Simulation summary

Task: estimate the GW (G₀W₀@HSE06) result for AgInTe2 (Pna21).
Answer: calculated band gap 0.97 eV
In the lab, AgInTe2 (I-42d) shows a band gap of 0.96 eV.

Task: estimate the r²SCAN-L result for SbBSe (R-3m).
Answer: calculated band gap 0.00 eV

Q: What does HSE06 hybrid DFT give for Cd4GeTe5 (R-3m) (same cell size and shape as Cd4SnTe5)?
A: The calculated band gap is 0.00 eV.

Q: What does RS-DDH give for Ba2LaTaO6 (R-3) (-0.75% strain applied along the [1-100] axis) (remark: doubtful: the cells may differ in a second way, such as a distortion that only some of them made, so their differences needn't come from the stated change)?
A: The calculated band gap is 5.54 eV.

Task: estimate the HSE06 hybrid DFT result for RbCuAg2Se2 (C2/m).
Answer: calculated band gap 2.69 eV

Task: estimate the M06-2X result for NaCl-type SnTe (+1.5% strain applied along the [111] axis).
Answer: calculated band gap 2.07 eV
In experiments on unstrained SnTe (Fm-3m), the band gap is 0.18 eV.

Task: estimate the HSE06+D3(BJ) result for Po2As2Se (R-3m).
Answer: calculated band gap 0.24 eV

Q: What does r2SCAN meta-GGA give for K2PdZn2Cl8 (C2/m) (remark: doubtful: it relaxed to a cell whose proportions differ from the given one's by over 8%)?
A: The calculated band gap is 1.58 eV.

Task: estimate the rVV10 result for C5H9NO3S (P1).
Answer: calculated band gap 3.91 eV

Task: estimate the HSEsol result for Hf2TaB6 (P6/mmm).
Answer: calculated band gap 0.00 eV

Q: What does r2SCAN meta-GGA give for Ba2MgF6 (I4/mmm)?
A: The calculated band gap is 7.61 eV.

Q: What does PBEsol+DMFT give for CsCl-type CoSi (Pm-3m) ((001) in-plane biaxial strain of -4.5%, no out-of-plane cell relaxation)?
A: The calculated band gap is 0.00 eV.

Q: What does HSE06 hybrid DFT give for BeZn3Te4 (P-4m2)?
A: The calculated band gap is 2.62 eV.

Task: estimate the HSE06 hybrid DFT result for FeGaO3 (P63/mmc) (AFM ↑↓↑↓).
Answer: calculated band gap 3.19 eV
In experiments on FeGaO3 (orthorhombic Pna21), the band gap is 2.2 eV (powder, 300 K, UV-vis diffuse reflectance).

Q: What does HSE06 hybrid DFT give for CeSc2In3 (P4/mmm)?
A: The calculated band gap is 0.00 eV.

Task: estimate the DFT-LDA result for Ca3HgO (Pm-3m) (on the lattice of Ca3ZnO).
Answer: calculated band gap 0.00 eV